First-principles data

RuOF (space group P21/c) by r2SCAN -> unscreened Drude plasma energy 1.68 eV, minimum principal-axis bare plasma energy ħω_p,min 1.03 eV, lowest plasmon energy ħω_pl 10.72 eV, solar absorptance αs (opaque) 59 %, visible transmittance T_vis at a film thickness of 10 nm 51 %, hyperbolic window width 0.00 eV
CaLa2Pd3 (space group No. 123) by r2SCAN -> unscreened Drude plasma energy 4.68 eV, minimum principal-axis bare plasma energy ħω_p,min 4.60 eV, lowest plasmon energy ħω_pl 10.80 eV, LSPR quality factor −ε′/ε″ (λ = 633 nm) 0.15, solar absorptance αs (opaque) 45 %, visible transmittance T_vis at a film thickness of 10 nm 30 %
Sr2PtSn2 (space group C2/m) by r2SCAN -> unscreened Drude plasma energy 3.09 eV, minimum principal-axis bare plasma energy ħω_p,min 2.09 eV, lowest plasmon energy ħω_pl 11.61 eV, solar absorptance αs (opaque) 53 %, visible transmittance T_vis at a film thickness of 10 nm 33 %, hyperbolic window width 0.00 eV
Ca2AlSn (space group P21/m) by r2SCAN -> unscreened Drude plasma energy 2.62 eV, minimum principal-axis bare plasma energy ħω_p,min 1.60 eV, lowest plasmon energy ħω_pl 12.10 eV, solar absorptance αs (opaque) 55 %, visible transmittance T_vis at a film thickness of 10 nm 30 %, hyperbolic window width 0.18 eV
Ti2WRh9 (space group No. 160) by r2SCAN -> unscreened Drude plasma energy 4.65 eV, minimum principal-axis bare plasma energy ħω_p,min 3.93 eV, lowest plasmon energy ħω_pl 10.06 eV, solar absorptance αs (opaque) 35 %, visible transmittance T_vis at a film thickness of 10 nm 8 %, hyperbolic window width 0.00 eV
HfZrNi (space group No. 8) by r2SCAN -> unscreened Drude plasma energy 2.96 eV, minimum principal-axis bare plasma energy ħω_p,min 2.40 eV, lowest plasmon energy ħω_pl 15.48 eV, LSPR quality factor −ε′/ε″ (λ = 633 nm) 0.11, solar absorptance αs (opaque) 40 %, visible transmittance T_vis at a film thickness of 10 nm 21 %
IrPdGe2 (space group No. 11) by r2SCAN -> unscreened Drude plasma energy 3.83 eV, minimum principal-axis bare plasma energy ħω_p,min 2.82 eV, lowest plasmon energy ħω_pl 19.38 eV, solar absorptance αs (opaque) 49 %, visible transmittance T_vis at a film thickness of 10 nm 26 %, hyperbolic window width 0.00 eV
HfPd5Ge (space group No. 123) by r2SCAN -> unscreened Drude plasma energy 2.94 eV, minimum principal-axis bare plasma energy ħω_p,min 2.83 eV, solar absorptance αs (opaque) 44 %, visible transmittance T_vis at a film thickness of 10 nm 13 %, hyperbolic window width 0.00 eV, average imaginary part of the interband relative permittivity (800–2500 nm) 19
Nb3Ge (space group No. 82) by r2SCAN -> unscreened Drude plasma energy 1.56 eV, minimum principal-axis bare plasma energy ħω_p,min 1.31 eV, lowest plasmon energy ħω_pl 20.01 eV, solar absorptance αs (opaque) 40 %, visible transmittance T_vis at a film thickness of 10 nm 19 %, hyperbolic window width 0.00 eV [experiment: Nb3Ge (Pm-3n): plasma energy = 4 eV (film, far-infrared transmission)]
SrLaIn4 (space group No. 44) by r2SCAN -> unscreened Drude plasma energy 2.83 eV, minimum principal-axis bare plasma energy ħω_p,min 2.27 eV, lowest plasmon energy ħω_pl 11.34 eV, LSPR quality factor −ε′/ε″ (λ = 633 nm) 0.10, solar absorptance αs (opaque) 42 %, visible transmittance T_vis at a film thickness of 10 nm 22 %
LaGa2Al (space group No. 63) by r2SCAN -> unscreened Drude plasma energy 3.77 eV, minimum principal-axis bare plasma energy ħω_p,min 2.88 eV, lowest plasmon energy ħω_pl 13.27 eV, LSPR quality factor −ε′/ε″ (λ = 633 nm) 0.35, solar absorptance αs (opaque) 37 %, visible transmittance T_vis at a film thickness of 10 nm 19 %
In3Se4 (space group No. 12) by r2SCAN+rVV10 -> unscreened Drude plasma energy 2.74 eV, minimum principal-axis bare plasma energy ħω_p,min 1.49 eV, lowest plasmon energy ħω_pl 1.04 eV, interband absorption onset energy 0.38 eV, energy width of the transparent range above the plasmon 0.24 eV, solar absorptance αs (opaque) 67 %